First-principles data

Compound  Symmetry  Theory  Volume per atom [A^3/atom]  experiment
BeZnP4  P43  DFT-r2SCAN  18.0  -
Sr6P3N  R-3  r2SCAN+rVV10  31.2  -
CsLa2Ir2Si7  Cmcm  DFT-PBEsol  20.4  -
Rb3Zr2I6Br  C2/c  r2SCAN+rVV10  39.1  -
CrAsO3  Pnma  r2SCAN+U  10.6  -
LiCo2Ge  Fm-3m  DFT-r2SCAN  10.8  volume = 11.41 Å³/atom (diffraction)
Ca2U3O4Cl14  P-1  r2SCAN+rVV10  26.0  -
Pb2Te3  C2/c  r2SCAN+rVV10  34.2  -